{"formula": "rhombohedral Cd₂Fe₃Si", "sg": "R3̄m", "xc": "DFT-PBEsol", "electronic density of states near the Fermi level (within about 0.2 eV) [states/eV per atom]": 0.740, "degree of spin polarisation around E_F [%]": -50.81, "G_H [GPa]": 73.94, "Young's modulus E in the Hill approximation [GPa]": 189.7, "C11 [GPa]": 240.1, "C12 [GPa]": 96.30}
{"formula": "monoclinic Cu₂NiSe₂SiTe₂", "sg": "C2", "xc": "DFT-r2SCAN", "mean Ni-site bond distance (CN = 4) [angstrom]": 2.406}
{"formula": "Na2Pd3O4", "sg": "Immm", "case": "+2% uniaxial strain along [001]", "xc": "DFT-HSE06", "lowest zone-center optical phonon frequency (negative if imaginary) [cm⁻¹]": 71.81}
{"formula": "tetragonal BeS₅Zn₄", "sg": "I4̄m2", "xc": "HISS", "remark": "without LO-TO splitting", "maximum zone-center phonon frequency (no LO-TO splitting) [cm⁻¹]": 583}
{"formula": "CsSbS2", "sg": "R3m", "xc": "mTASK", "hole eff. mass (directional harmonic avg.) [m0]": 1.546}
{"formula": "TiPtAg", "sg": "I4mm", "case": "on the lattice of TiNiAg", "xc": "LAK", "electronic density of states near the Fermi level (within about 0.2 eV) [states/eV per atom]": 0.410, "⟨v_F⟩ [10⁵ m/s]": 4.262}
{"formula": "AuFeO2", "sg": "R-3m", "xc": "DFT-PBEsol", "remark": "doubtful: it relaxed to a cell whose proportions differ from the given one's by over 8%", "electronic density of states near the Fermi level (within about 0.2 eV) [states/eV per atom]": 0.855, "⟨v_F⟩ [10⁵ m/s]": 1.329, "degree of spin polarisation around E_F [%]": -88.30, "maximum local spin moment [μB]": 0.974}
{"formula": "tetragonal CeScSi", "sg": "I4/mmm", "case": "under biaxial strain of -2% in the (001) plane", "xc": "DFT-HSE06", "remark": "doubtful", "V/N [Å³/atom]": 24.1, "experimental value": "unstrained CeScSi (I4/mmm): volume 24.26 Å³/atom (diffraction)"}
{"formula": "ScGe2", "sg": "Cmcm", "case": "+1.2% uniaxial strain along [001]", "xc": "DFT-r2SCAN", "electronic density of states near the Fermi level (within about 0.2 eV) [states/eV per atom]": 0.377, "elastic strain energy [meV/atom]": 1.262, "uniaxial stress (+ tensile, − compressive) [GPa]": 1.816}
{"formula": "tetragonal CaCu₄Zn₂", "sg": "I4/mmm", "xc": "DFT-PBEsol", "bulk modulus B [GPa]": 99}
{"formula": "monoclinic BrC₂LiN₂", "sg": "C2/m", "xc": "TASK", "electron effective mass [m0]": 2.45}
{"formula": "orthorhombic B₂Co₂MnNi", "sg": "Fmm2", "xc": "PBEsol+DMFT", "largest persistent d-electron local moment in the paramagnet [μB]": 2.608, "largest unscreened (instantaneous) d-shell local moment [μB]": 3.017}
{"formula": "TlCu3SeS", "sg": "C2/m", "xc": "WC", "remark": "doubtful: it includes the strain energy of another functional's geometry", "E_form [eV atom⁻¹]": -0.19}
{"formula": "Ti2ZrS4Se2", "sg": "P3m1", "xc": "r2SCAN+D3(BJ)", "V/N [Å³/atom]": 21.2}
{"formula": "tetragonal Al₃BN₂P₂", "sg": "P4̄m2", "case": "+2.4% biaxial strain in (001), no Poisson relaxation", "xc": "DFT-HSE06", "calculated band-gap energy [eV]": 1.32}
{"formula": "Na2ZnGeSeS3", "sg": "Cm", "xc": "DFT-PBEsol", "calculated direct band gap [eV]": 1.242}
{"formula": "trigonal C₂MoTa", "sg": "P3m1", "xc": "DFT-r2SCAN", "V/N [Å³/atom]": 12.6}
{"formula": "hexagonal AgBa₂LiP₂", "sg": "P6̄m2", "xc": "mBJ", "calculated direct band gap [eV]": 1.226}
{"formula": "trigonal Al₃As₅In₃P", "sg": "P3m1", "xc": "MACE-MPA-0 (machine-learned potential)", "V/N [Å³/atom]": 25.9}
{"formula": "tetragonal K₂S₄SnSr", "sg": "I4̄2m", "case": "-4.5% biaxial strain in (001), no Poisson relaxation", "xc": "DFT-PBEsol", "elastic strain energy [meV/atom]": 20.78, "half-trace of the in-plane stress tensor (compression negative) [GPa]": -3.228}
{"formula": "cubic AlBi₃O", "sg": "Pm3̄m", "xc": "MACE-MPA-0 (machine-learned potential)", "G_H [GPa]": 9.04, "Young's modulus E in the Hill approximation [GPa]": 26.06, "C11 [GPa]": 99.47, "C12 [GPa]": 60.43, "C44 [GPa]": 5.09, "Poisson's ratio (Hill)": 0.441}
{"formula": "rhombohedral Al₂InN₄Sc", "sg": "R3̄m", "case": "at 5 GPa", "xc": "DFT-r2SCAN", "volumetric change [%]": -2.035}
{"formula": "orthorhombic Ge₂N₂O", "sg": "Cmc2₁", "case": "+1% uniaxial deformation along [010]", "xc": "DFT (LDA)", "V/N [Å³/atom]": 13.7, "experimental value": "unstrained Ge2N2O (Cmc21): volume 13.68 Å³/atom (diffraction)"}
{"formula": "monoclinic Br₃ClH₃I₂Li₃", "sg": "Cm", "xc": "AM05", "V/N [Å³/atom]": 26.6}